Simulation summary

AgCu₂Sn₃S₈ [R3̄m] by r²SCAN+SOC -> V/N 22 Å3/atom
GaHgBr₄ [P1̄] by r²SCAN+rVV10 -> V/N 31 Å3/atom
COSe [R3m], +1.5% biaxial strain in the (10-10) plane by DFT (LDA) (remark: doubtful) -> hole conductivity effective mass (directional harmonic mean) 1.929 mₑ
MnIr₅Ta₂ [Amm2] by rSCAN (remark: doubtful: it includes the strain energy of another functional's geometry) -> E_f -0.7 eV atom⁻¹
In₂TeS₄ [C2/m] by r²SCAN+D3(BJ) -> shear modulus (VRH average) 12.03 GPa, modulus of elasticity (Hill average) 30.13 GPa, polycrystalline Poisson's ratio ν (Hill average) 0.252
CdAl4Se7 [C2/c] by DFT (r2SCAN) -> hole conductivity effective mass (directional harmonic mean) 0.674 mₑ
Pd3SeS5 [R3], +1% biaxial strain in the (0001) plane by r²SCAN+D3(BJ) -> electronic DOS in a window of about ±0.2 eV centered on the Fermi energy 0.302 states/eV per atom, strain energy E_s 2.060 meV atom⁻¹, mean in-plane stress σ_∥ (positive = tensile) 1.775 GPa
C₇H₁₀O₅ [P1], at 1 GPa by r²SCAN+D3(BJ) (remark: without LO-TO splitting) -> highest-frequency Γ mode without LO–TO splitting 3222 cm-1
Rb₆O₂ClBr [Cmmm] by hybrid DFT (HSE06) -> calculated lowest direct band-gap energy E_dir 1.762 eV
tetragonal strontium nickel tungstate, -2% uniaxial strain along [001] by vdW-DF-cx -> hole conductivity effective mass (directional harmonic mean) 0.709 mₑ, maximum spin magnetic moment on a single atom 1.562 μ_B; vs lab value: unstrained Sr2NiWO6 (tetragonal B-site ordered double perovskite, I4/m): ordered moment 1.9 μB (for Ni, 1.5 K, neutron powder diffraction)
C6Br6 [P21/c] by rVV10 -> V/N 21 Å3/atom
rock-salt zinc oxide [Fm3̄m], -1.5% uniaxial strain along [001] by sX-LDA -> calculated band-gap energy 3.0 eV; vs lab value: ZnO (phase not stated): band gap 3.4 eV (intrinsic, undoped)
SnGeSc₄Te₈ [R3m] by PET-MAD-S 1.6 (machine-learned potential) -> c44 6.71 GPa, polycrystalline Poisson's ratio ν (Hill average) 0.387, longitudinal sound velocity v_l (polycrystalline) 3.295 km s⁻¹, transverse elastic wave velocity in the polycrystal 1.415 km s⁻¹, Debye temperature (elastic) 148.0 K
Sr₄N₂FI [R3̄m], on the lattice of Sr4N2FBr by DFT (r2SCAN) -> calculated lowest direct band-gap energy E_dir 2.170 eV
MoV₃C₄ [I4/mmm] by DFT (LDA) (remark: doubtful: it includes the strain energy of another functional's geometry) -> energy per atom referenced to the P4/mmm atomic arrangement -7.447 meV atom⁻¹
InTlHf₂Sc₄ [P4/mmm], -0.75% biaxial strain in the (001) plane by HSE12s -> calculated band-gap energy 0.0 eV
CoMoGe [Pnma] by DFT (PBEsol) -> electronic DOS in a window of about ±0.4 eV centered on the Fermi energy 0.931 states/eV per atom
SnSrS₂ [R3̄m] by DFT (PBEsol) -> lowest zone-center optical phonon frequency (negative if imaginary) 59.83 cm-1
LaAu [Pnma] by BEEF-vdW -> V/N 29 Å3/atom
Ga₂Co₄Y₂La [C2/m], +0.75% uniaxial strain along [001] by DFT (r2SCAN) -> V/N 19 Å3/atom
Sn₂CoNiSr [P4/nmm], +0.5% biaxial strain in the (001) plane by DFT (r2SCAN) -> ε_zz (z normal to the (001) plane) -0.646 %
CaFe2O4-type Ti₂NaO₄ by DFT (PBEsol) -> V/N 10 Å3/atom; vs lab value: volume 10.51 Å³/atom (diffraction)
HgZn₂MgSTe₃ [Pm] by PET-OMat-S (machine-learned potential) -> V/N 30 Å3/atom
hcp cadmium, at 3 GPa by DFT (PBEsol) (remark: without LO-TO splitting) -> highest-frequency Γ mode without LO–TO splitting 131 cm-1
InRuLa₃ [Fmmm] by DFT (r2SCAN) -> electronic DOS in a window of about ±0.2 eV centered on the Fermi energy 0.721 states/eV per atom
PbZnS2 [P4/mmm] by SOGGA -> Debye temperature (elastic) 265.7 K
BaSnO3 [R-3] by hybrid DFT (HSE06) -> V/N 16 Å3/atom; vs lab value: BaSnO3 (Pm-3m): volume 13.87 Å³/atom (diffraction)
MnGe [P213] by DFT (LDA) -> electronic DOS in a window of about ±0.2 eV centered on the Fermi energy 0.864 states/eV per atom, spin polarisation in the vicinity of the Fermi level 8.44 %, maximum spin magnetic moment on a single atom 1.743 μ_B; vs lab value: ordered moment 1.81 μB (for Mn, in a model of a helix of constant moment, at 1.8 K, by neutron diffraction, on a powder)
VSiCSn [Pmm2] by PET-OMat-S (machine-learned potential) -> lowest zone-center optical phonon frequency (negative if imaginary) -103.5 cm-1
Hf2W2N3 [Imm2] by MACE-MPA-0 (machine-learned potential) -> lowest zone-center optical phonon frequency (negative if imaginary) 65.16 cm-1
Pb₃U [P4/mmm] by WC -> net magnetization 0.0 μB/atom
Al₃GaP₂Sb₂ [Amm2], -2% uniaxial strain along [001] by hybrid DFT (HSE06) -> lattice parameter along the a axis 4.132 Å, unit cell dimension b 8.264 Å, c lattice constant 11.42 Å, mass density 3.884 g/cc, average nearest-neighbor distance 2.468 Å, shortest bond length from P to its first coordination sphere 2.420 Å